Computed values

At the LC-ωPBE level, triclinic InTlP₂Se₆ (space group #2) (structure from r2SCAN with the rVV10 vdW correction) shows a calculated energy band gap of 6.57 eV.
According to evGW0, CdI2-type GeI₂ (structure from r2SCAN with the rVV10 vdW correction) has a calculated energy band gap of 2.97 eV. Experimentally, it has a band gap of 2.59 eV (optical measurement).
According to r2SCAN+rVV10, corrected for spin-orbit coupling, CsErZnTe3 (space group Cmcm) (remark: 4f levels left out) has a calculated energy band gap of 1.48 eV. As measured, it has a band gap of 2.12 eV (orthorhombic, approximate).
According to r2SCAN0, CdEr₂S₄ spinel (remark: 4f levels left out) has a calculated energy band gap of 3.07 eV. In experiments on it, the optical gap is 1.8 eV (spinel, approximate, optical absorption).
At the PBE+D3 level, rhombohedral InO₃H₃ (space group #148) shows a calculated energy band gap of 2.86 eV. In the lab, InO3H3 (Im-3) shows a band gap of 5.17 eV.
According to G₀W₀@r2SCAN, CsCl-type TlBr (structure from r2SCAN with the rVV10 vdW correction) has a calculated energy band gap of 3.28 eV. As measured, it has a band gap of 2.68 eV.
According to HSE06, corrected for spin-orbit coupling, α-Ta₂SrO₆ has a calculated energy band gap of 4.81 eV. Experiment gives it a band gap of 4.4 eV (powder, diffuse-reflection absorption spectroscopy).
According to G₀W₀@r2SCAN, wurtzite ZnS (r²SCAN-relaxed geometry) has a calculated energy band gap of 3.80 eV. When ZnS (P63mc) is measured, the band gap is 3.91 eV (2H, 2 K, gap at Gamma).
According to DFT-r2SCAN, clinopyroxene CrLiGe₂O₆ (space group #14) has a calculated energy band gap of 2.70 eV.
At the HSE06+D3 level, double perovskite AgTlCs₂Br₆ shows a calculated energy band gap of 0.00 eV. When it is measured, the band gap is 0.95 eV (double perovskite, direct, parity-forbidden transition).
According to PBEsol-1/2, CaTa4O11 (space group P6322) (on the r2SCAN structure) has a calculated energy band gap of 5.64 eV. Experimentally, it has a band gap of 4.5 eV (optical transmission).
At the r2SCAN+rVV10, corrected for spin-orbit coupling level, tetragonal CsAuI3 perovskite (space group I4/mmm) shows a calculated energy band gap of 0.49 eV. Measurements on it find an optical gap of 1.31 eV (distorted perovskite, optical reflectivity).